First-principles data

* Ca3(BH4)3(BO3) (Cmc21): r²SCAN bulk modulus 50 GPa
* D011 NiAl3: r²SCAN bulk modulus 126 GPa
* monoclinic Cu2NiAsO6 (C2/c, no. 15): r2SCAN+U bulk modulus 139 GPa
* triclinic Sr16Mn8O29 (P1, no. 1): r2SCAN+U bulk modulus 114 GPa
* orthorhombic Ta3W3B4 (Amm2, no. 38): r²SCAN bulk modulus 317 GPa
* TaIr2 (I41/amd): r²SCAN bulk modulus 324 GPa
* TlFe2Br8 (C2/m): r2SCAN+U+rVV10 bulk modulus 11 GPa
* CaPd6Ga4 (P-6m2): r²SCAN bulk modulus 135 GPa
* orthorhombic Mn5Ru3 (Cmmm, no. 65): r²SCAN bulk modulus 158 GPa
* tetragonal SrMg4Ge3 (P4/mmm, no. 123): r²SCAN bulk modulus 54 GPa
* triclinic LiHC2O2 (P-1, no. 2): r²SCAN bulk modulus 40 GPa
* monoclinic Ni7Ge8 (P2/m, no. 10): r²SCAN bulk modulus 147 GPa
* rhombohedral CaLa2SnO6 (R-3, no. 148): r²SCAN bulk modulus 111 GPa
* HBr phase III: r2SCAN+rVV10 bulk modulus 8 GPa
* orthorhombic V5Si (Cmmm, no. 65): r²SCAN bulk modulus 183 GPa
* tetragonal Y5Ir2Pb (I4/mcm, no. 140): r²SCAN bulk modulus 64 GPa
* orthorhombic Ca2Mg5Au3 (Cmc21, no. 36): r²SCAN bulk modulus 53 GPa
* rhombohedral NbNi4Zn3 (R-3m, no. 166): r²SCAN bulk modulus 177 GPa
* tetragonal Hf3Mn2In (P4/mmm, no. 123): r²SCAN bulk modulus 142 GPa
* YCu4P3 (P4/nmm): r²SCAN bulk modulus 121 GPa
* cubic La3In2Ga3O12 (Ia-3d, no. 230): r²SCAN bulk modulus 149 GPa
* monoclinic CeCoC2 (Cc, no. 9): r²SCAN bulk modulus 151 GPa
* monoclinic Ag2P2O7 (C2/c, no. 15): r²SCAN bulk modulus 42 GPa
* monoclinic Y2Mg3Ag2 (C2/m, no. 12): r²SCAN bulk modulus 57 GPa
* TiV4W (F-43m): r²SCAN bulk modulus 203 GPa
* monoclinic MoAs2O7 (P21/c, no. 14): r2SCAN+U+rVV10 bulk modulus 30 GPa
* Nb2CuSb3 (P-4m2): r²SCAN bulk modulus 129 GPa
* orthorhombic SrCrF5 (P212121, no. 19): r2SCAN+U bulk modulus 38 GPa
* orthorhombic HfGaGe (Cmcm, no. 63): r²SCAN bulk modulus 118 GPa
* zircon (ZrSiO4): r²SCAN bulk modulus 226 GPa [experimental value: bulk modulus = 227 GPa (zircon, single crystal, linear P-V fit, static compression XRD)]
* Gd2S3-type Sc2O3: r²SCAN bulk modulus 182 GPa [experimental value: Sc2O3 (Ia-3): bulk modulus = 189 GPa (powder, equation of state)]
* La12ScAl3 (P4/mmm): r²SCAN bulk modulus 37 GPa